First-principles data

Calculations on K2MgGeSe4 [I-42m] with r2SCAN meta-GGA (remark: without LO-TO splitting) yield a highest optical phonon frequency at Γ of 313 cm-1. Calculations on Cd5ZnSTe5 [P3m1] with r2SCAN meta-GGA (remark: without LO-TO splitting) yield a highest optical phonon frequency at Γ of 273 cm-1. Calculations on full-Heusler NbFe2Ga [Fm-3m] with DFT (PBEsol) (remark: without LO-TO splitting) yield a highest optical phonon frequency at Γ of 280 cm-1. With r2SCAN meta-GGA, we obtain for PtTe2 [P-3m1] (-0.5% uniaxial strain along [11-20]) (remark: without LO-TO splitting) a highest optical phonon frequency at Γ of 169 cm-1. Calculations on Ti6TaSiC4 [P-6m2] with DFT (PBEsol) (remark: without LO-TO splitting) yield a highest optical phonon frequency at Γ of 679 cm-1. With r2SCAN meta-GGA, we obtain for ordered In0.8Ga0.2P [I-4] (-1.5% axial strain in the [100] direction) (remark: without LO-TO splitting) a highest optical phonon frequency at Γ of 357 cm-1. With DFT (PBEsol), we obtain for In2Ga2AsBi3 [Pmm2] (remark: without LO-TO splitting) a highest optical phonon frequency at Γ of 200 cm-1. With r2SCAN meta-GGA, we obtain for beta-cristobalite silicon dioxide [I-42d] (+1% axial strain in the [110] direction) (remark: without LO-TO splitting) a highest optical phonon frequency at Γ of 1142 cm-1. In experiments on unstrained SiO2 (P42/mnm), the highest zone-centre phonon is 966.2 cm⁻¹ (Raman). Calculations on Sr2PdCuN [P4/mmm] with HSE06 hybrid DFT (remark: without LO-TO splitting) yield a highest optical phonon frequency at Γ of 609 cm-1. With PET-OMAD-S (machine-learned potential), we obtain for InGa6Sb7 [R3m] (remark: without LO-TO splitting) a highest optical phonon frequency at Γ of 215 cm-1. Calculations on MgAgPdAu [Pmmm] with DFT (PBEsol) (remark: without LO-TO splitting) yield a highest optical phonon frequency at Γ of 251 cm-1. Calculations on Cs3Ag2I [P4/mmm] with HSE06 hybrid DFT (remark: without LO-TO splitting) yield a highest optical phonon frequency at Γ of 67 cm-1.